DFT results

MgZnO2 (No. 31), -1.6% uniaxial strain along [001] by PBE => first-shell O bond distance (max.) 2.008 angstrom, strain averaged over the two transverse directions 0.499 %
CaHfO2 (No. 160) by MACE-MPA-0 (machine-learned potential) (remark: without LO-TO splitting) => highest optical phonon frequency at Γ 464 cm⁻¹
TaPtTe4 (No. 10) by PW91 (remark: doubtful: it includes the strain energy of another functional's geometry) => E_form -0.23 eV/atom
CuAu-ordered Ga2PAs (No. 115), +1% uniaxial strain along [001] by PBEsol => lowest zone-center optical phonon frequency (negative if imaginary) 85.43 cm⁻¹
LiAuTaCl6 (No. 146), at 0.5 GPa by LDA => DOS within ~0.2 eV of E_F 0.615 states/eV per atom
GeSi2 (C2/m), +1.5% biaxial strain in the (001) plane by Tersoff (force field) (remark: without LO-TO splitting) => highest optical phonon frequency at Γ 516 cm⁻¹
Mg2SSe (No. 160) by PBEsol => calculated density 2.729 g/cm3, mean nearest-neighbour (NN) spacing 2.478 angstrom, a-axis length 4.092 angstrom, c-axis length 20.09 angstrom, average Mg-site bond length (4 nearest neighbors) 2.509 angstrom
Zn3As2 (P42/nmc), on the lattice of Zn3P2 by HSEsol (remark: doubtful: a control may not isolate what it is meant to, or may not be quite as described) => computed band gap E_g 0.68 eV; vs experiment: unstrained Zn3As2 (I41/acd): band gap = 1.0 eV
wurtzite zinc oxide, -3% biaxial strain in the (0001) plane by Tersoff (force field) => E_strain 15.21 meV/atom, average in-plane stress (σ_xx + σ_yy)/2 (tensile > 0) -6.824 GPa
PZT 50/50 (Pb2ZrTiO6) (No. 160) by rSCAN (remark: doubtful: it includes the strain energy of another functional's geometry) => E_form -2.62 eV/atom
Nb3Fe3Ga2C2 (No. 115), on the lattice of Cr3Fe3Ga2C2 by PBE (remark: doubtful) => spin polarization near the Fermi level -8.11 %, largest local spin magnetic moment μ_spin 1.291 μB
InCuSnBi (No. 156) by MACE-MPA-0 (machine-learned potential) => modulus of rigidity (Hill average) 10.20 GPa, modulus of elasticity (Hill average) 28.04 GPa, c11 56.57 GPa, c12 29.68 GPa, c13 34.08 GPa, c33 36.19 GPa
Pb2Si6C7Ge (No. 156) by rev-vdW-DF2 => DOS within ~0.4 eV of E_F 0.134 states/eV per atom
chalcopyrite copper gallium telluride by r2SCAN => hole conductivity effective mass (directional harmonic mean) 0.164 m₀; vs experiment: CuGaTe2 (I-42d): hole mass = 0.65 m_e (powder, doped, 300 K, density-of-states mass from measured Seebeck and Hall data)
TiGeO4 (No. 65) by LDA (VWN) => computed band gap E_g 1.09 eV
Pb3HfTi2O9 (No. 65) by mBJ (remark: doubtful) => hole conductivity effective mass (directional harmonic mean) 0.588 m₀
GeO2 (P63/mmc) by PBEsol => E_form -1.47 eV/atom; vs experiment: GeO2 (phase not stated): formation enthalpy = -535 kJ/mol
In2GaAlN4 (No. 156), P3m1 order with 40% unlike pairs by PBE => cell volume per atom 13.6 Å³/atom
Gd4IrGa12 (Im-3m) by PBE+U => E_form -0.59 eV/atom
Pd2RuNiGe2 (No. 187), at 5 GPa by PBE => DOS within ~0.2 eV of E_F 0.534 states/eV per atom
TiSi3O8 (No. 12) by LDA => computed smallest valence-to-conduction band gap at the same k-point 1.646 eV
HfTi4N5 (No. 87) by PBEsol => cell volume per atom 9.8 Å³/atom
Cs2LiAlI6 (No. 123) by MACE-MPA-0 (machine-learned potential) => modulus of rigidity (Hill average) 7.21 GPa, modulus of elasticity (Hill average) 18.26 GPa, c11 31.36 GPa, c12 9.02 GPa, c13 7.66 GPa, c33 14.40 GPa
Ga2NP (No. 156) by PBE => E_form -0.17 eV/atom
SrMn2As2 (No. 164) by r2SCAN (remark: not the ground state) => net magnetic moment μ 1.31 μB per atom
scheelite strontium tungstate, +1.2% uniaxial strain along [001] by mBJ => hole conductivity effective mass (directional harmonic mean) 3.106 m₀
HfZrGeSnO8 (No. 82) by PBE => effective mass of electrons 0.53 m₀
Hf4TiC2N3 (R3m), +1.5% uniaxial strain along [0001] by rSCAN => DOS within ~0.2 eV of E_F 0.252 states/eV per atom
titanium dioxide (TiO2) (No. 137), on the lattice of HfO2 by CHGNet 0.3.0 (machine-learned potential) (remark: without LO-TO splitting) => highest optical phonon frequency at Γ 555 cm⁻¹; vs experiment: unstrained TiO2 (rutile, P42/mnm): highest zone-centre phonon = 826 cm⁻¹ (single crystal, B2g mode)
Hf4Ni7Ge6 (Im-3m) by r2SCAN => DOS within ~0.4 eV of E_F 0.723 states/eV per atom
Hf3ZrO8 (P-42m), -2% uniaxial strain along [001] by PBEsol => E_strain 4.409 meV/atom, uniaxial normal stress (compression negative) -6.643 GPa
Ir2Pd2GeSi (No. 156), +1.5% biaxial strain in the (10-10) plane, other dimensions held by PBE => mean nearest-neighbour (NN) spacing 2.489 angstrom, shortest Ge nearest-neighbour distance 2.486 angstrom, first-shell Ge bond distance (max.) 2.584 angstrom